rSCAN predicts that Ge3Br2I4 (space group P-3m1, #164) (-1% biaxial strain parallel to (0001)) has a theoretical Eg^dir of 1.464 eV.
B3LYP predicts that beta-cristobalite silicon dioxide (space group I-42d, #122) has a theoretical Eg^dir of 7.843 eV. As measured, SiO2 (P42/mnm) has an optical gap of 8.75 eV (single crystal, 290 K, optical absorption threshold).
HSE03 predicts that MoKS2 (space group P-1, #2) (+2% [100] uniaxial strain, lateral dimensions fixed) has a theoretical Eg^dir of 1.220 eV.
DFT-HSE06 predicts that Sn2PbSe3 (space group P-3m1, #164) has a theoretical Eg^dir of 0.155 eV.
HSE06@PBE gives cubic hafnium(IV) nitride a theoretical Eg^dir of 2.096 eV. When it is measured, the band gap is 1.8 eV (cubic (c-Hf3N4)).
HSE06+D4 predicts that In4Ga3As7 (space group R3m) has a theoretical Eg^dir of 0.480 eV.
DFT-PBE predicts that ordered Hf0.25Zr0.75O2 (space group I-42m, #121) (+0.8% biaxial strain parallel to (110)) has a theoretical Eg^dir of 4.201 eV.
GW (G0W0@PBE) predicts that Janus SnSSe (uniaxially strained by +2.4% along [11-20]) has a theoretical Eg^dir of 1.530 eV.
DFT-r2SCAN gives gamma-silicon nitride (space group Fd-3m, #227) (+0.5% biaxial strain parallel to (001)) a theoretical Eg^dir of 3.803 eV. When unstrained Si3N4 (cubic spinel, Fd-3m) is measured, the band gap is 4.8 eV (powder, soft X-ray absorption and emission spectroscopy).
PBE0@PBE predicts that ordered Hf0.5Zr0.5O2 (space group Pmmn, #59) (uniaxially strained by +1.6% along [001]) has a theoretical Eg^dir of 7.000 eV.
HSEsol predicts that Sn5Zn3O8 (space group P4mm, #99) (using the Cd3Sn5O8 cell parameters) has a theoretical Eg^dir of 1.152 eV.
r2SCAN+D3(BJ) gives AsGaSe2Te (space group R3m, #160) (remark: doubtful: the gap is so narrow that the bands may be crossed or inverted) a theoretical Eg^dir of 0.887 eV.
HSEsol predicts that ordered Sc0.5Al0.5N (space group Pm, #6) has a theoretical Eg^dir of 1.801 eV.
DFT (LDA) predicts that Tl2ClI (space group Amm2) (-1.5% uniaxial strain along [100]) has a theoretical Eg^dir of 1.512 eV.
HSE06@PBE predicts that ordered InSe0.875S0.125 (space group P3m1, #156) (applied [11-20]–[0001] shear of +2.25%) has a theoretical Eg^dir of 0.904 eV.
DFT-PBE predicts that HfSe2 (hafnium diselenide) (space group P-3m1, #164) (pressure: 2 GPa) (remark: doubtful: the gap is so narrow that the bands may be crossed or inverted) has a theoretical Eg^dir of 1.284 eV. Experiment gives HfSe2 (1T, P-3m1) at ambient pressure a smallest direct gap of 2.02 eV (reflectivity).
DFT-r2SCAN predicts that Ba2PbO4 (barium orthoplumbate) (space group Pbam, #55) has a theoretical Eg^dir of 2.013 eV.
HSE06@PBE gives cubic CsO4Cl (+1.2% biaxial strain parallel to (111)) a theoretical Eg^dir of 7.178 eV.
DFT-PBEsol predicts that LiKTe (space group P4/nmm, #129) ((001) in-plane biaxial strain of +2%, no out-of-plane cell relaxation) has a theoretical Eg^dir of 2.376 eV.
DFT-r2SCAN predicts that WSi3O8 (space group C2/m) (remark: doubtful: the gap is so narrow that the bands may be crossed or inverted) has a theoretical Eg^dir of 0.048 eV.
HSE06@PBE gives BaCaHf2O6 (space group Pmm2) (at 6 GPa) a theoretical Eg^dir of 5.668 eV.
DFT-PBEsol predicts that ordered Sc0.5Ga0.5N (space group P3m1, #156) (+4.5% biaxial strain parallel to (11-20)) has a theoretical Eg^dir of 1.766 eV.
HSE06@PBE gives ZnBe5O6 (space group Cm, #8) (+2% biaxial strain parallel to (001)) a theoretical Eg^dir of 5.896 eV.
HSE06@PBE gives a sheet of InGaTe2 a theoretical Eg^dir of 1.914 eV.
HSE06@PBE gives a 2D sheet of PtZrS2Se2 (+1.6% equibiaxial in-plane strain) a theoretical Eg^dir of 1.865 eV.
DFT-r2SCAN gives 2H-SiC (space group P63mc) (started as wurtzite) a theoretical Eg^dir of 4.486 eV. In experiments on SiC (cubic, F-43m), the smallest direct gap is 6.0 eV (300 K).
PBE+D3 gives CuLiBr2 (space group P-4m2, #115) (+0.75% biaxial strain parallel to (001)) (remark: doubtful: it relaxed to a cell whose proportions differ from the given one's by over 8%) a theoretical Eg^dir of 1.349 eV.
DFT-PBE predicts that GeSi3 (space group P21/m) (at 4.5 GPa) has a theoretical Eg^dir of 0.210 eV.
DFT (LDA) predicts that ordered Sn0.5Ge0.5O2 (space group Cmmm, #65) (uniaxially strained by +2% along [001]) has a theoretical Eg^dir of 1.073 eV.
GW (G0W0@PBE) predicts that SrTiO3 (STO) (space group R3m, #160) ((11-20) in-plane biaxial strain of +2.25%, no out-of-plane cell relaxation) (remark: doubtful: the cells may differ in a second way, such as a distortion that only some of them made, so their differences needn't come from the stated change) has a theoretical Eg^dir of 4.583 eV. Measurements on unstrained SrTiO3 (perovskite, Pm-3m) find a smallest direct gap of 3.75 eV (ellipsometry).
HSE06@PBE gives ZnTe (zinc telluride) (space group F-43m, #216) (+2.25% biaxial strain parallel to (001)) a theoretical Eg^dir of 1.971 eV. When unstrained ZnTe (F-43m) is measured, the band gap is 2.26 eV (bulk).
HSE06@PBE predicts that Cd3F2Br2Cl2 (space group Fmmm) (+1% uniaxial strain along [010]) has a theoretical Eg^dir of 3.508 eV.